DFT results

When TiV5C4 [C2/m] is calculated with DFT (r2SCAN), the volume per atom is 10.5 Å^3/atom.
When Ba4Cu6F19 [I23, cubic] is calculated with r2SCAN+U, the volume per atom is 14.3 Å^3/atom.
When Ti6RhAs2 [P-62m, hexagonal] is calculated with DFT (r2SCAN), the volume per atom is 16.1 Å^3/atom.
When CdCrO3 [P-1, triclinic] is calculated with r2SCAN+U, the volume per atom is 11.4 Å^3/atom.
We ran DFT (r2SCAN) on IrCu7 [Fm-3m] and found that its volume per atom is 11.9 Å^3/atom.
We ran DFT (r2SCAN) on NaLi2ZnF6 [C2/c] and found that its volume per atom is 11.5 Å^3/atom.
We ran r2SCAN+rVV10 on RbGaAs [C2/m, monoclinic] and found that its volume per atom is 28.7 Å^3/atom.
We ran r2SCAN+rVV10 on CsNpSe3 [Pm-3m, cubic] and found that its volume per atom is 32.9 Å^3/atom.
We ran DFT (r2SCAN) on Li8CeSe6 [R-3, rhombohedral] and found that its volume per atom is 20.1 Å^3/atom.
When Hf5In3P [P63/mcm, hexagonal] is calculated with DFT (r2SCAN), the volume per atom is 20.7 Å^3/atom.
When La2HfRh4Ge3 [P-4m2, tetragonal] is calculated with DFT (r2SCAN), the volume per atom is 19.2 Å^3/atom.
When Fe2TiGa [P4/mmm, tetragonal] is calculated with DFT (r2SCAN), the volume per atom is 13.0 Å^3/atom. As measured, Fe2TiGa (Fm-3m) has a volume of 12.54 Å³/atom (diffraction).
When C5H6N6S4 [P-1, triclinic] is calculated with r2SCAN+rVV10, the volume per atom is 11.7 Å^3/atom. Measurements on it find a volume of 12.37 Å³/atom (298 K, diffraction).
When K2RaTa2O7 [I4/mmm, tetragonal] is calculated with DFT (r2SCAN), the volume per atom is 15.0 Å^3/atom.
We ran DFT (r2SCAN) on Pr2Ni2Cd [P4/mbm] and found that its volume per atom is 21.8 Å^3/atom. Experiment gives Pr2Ni2Cd (P4/mbm) a volume of 21.60 Å³/atom (diffraction).
We ran DFT (r2SCAN) on Tl4Si5O12 [C2/c, monoclinic] and found that its volume per atom is 16.9 Å^3/atom. In experiments on it, the volume is 16.57 Å³/atom (293 K, diffraction).
When C5H13N3O5 [P21] is calculated with r2SCAN+rVV10, the volume per atom is 8.2 Å^3/atom. Experimentally, it has a volume of 8.51 Å³/atom (293 K, diffraction).
We ran DFT (r2SCAN) on Ca3Ag2In [Cmmm, orthorhombic] and found that its volume per atom is 26.1 Å^3/atom.
We ran DFT (r2SCAN) on KRhBeH6 [P312, trigonal] and found that its volume per atom is 10.4 Å^3/atom.
We ran DFT (r2SCAN) on VRhH [P4/mmm, tetragonal] and found that its volume per atom is 9.6 Å^3/atom.
When Cu7AgAu4 [C2/m, monoclinic] is calculated with DFT (r2SCAN), the volume per atom is 14.5 Å^3/atom.
We ran DFT (r2SCAN) on ZrNi12In3 [P4/mmm, tetragonal] and found that its volume per atom is 12.7 Å^3/atom.
We ran DFT (r2SCAN) on CaNiIrSi2 [I-4m2, tetragonal] and found that its volume per atom is 15.9 Å^3/atom.
When Hf4Fe3Ru [P4/mmm, tetragonal] is calculated with DFT (r2SCAN), the volume per atom is 15.8 Å^3/atom.
We ran r2SCAN+U on Sr6Ca2Mn5Fe3O24 [P2] and found that its volume per atom is 11.0 Å^3/atom.
We ran DFT (r2SCAN) on AgGa2O2(PO4) [C2/c, monoclinic] and found that its volume per atom is 12.7 Å^3/atom.
We ran DFT (r2SCAN) on ScIrGa [P-62m, hexagonal] and found that its volume per atom is 17.0 Å^3/atom.
When HBr phase III [Cmc21, orthorhombic] is calculated with r2SCAN+rVV10, the volume per atom is 21.5 Å^3/atom. Measurements on HBr (Cmc21) find a volume of 23.36 Å³/atom (diffraction).
We ran DFT (r2SCAN) on MgTi2Ir2CuAl2 [P-4m2, tetragonal] and found that its volume per atom is 14.5 Å^3/atom.
When ScHf2InC [P4/mmm] is calculated with DFT (r2SCAN), the volume per atom is 18.3 Å^3/atom.
We ran DFT (r2SCAN) on ordered Mg2Sn0.5Ge0.5 [R-3m, rhombohedral] and found that its volume per atom is 23.6 Å^3/atom.
When YbRhSn [P-62m, hexagonal] is calculated with DFT (r2SCAN), the volume per atom is 20.8 Å^3/atom. Measurements on YbRhSn (P-62m) find a volume of 20.01 Å³/atom (diffraction).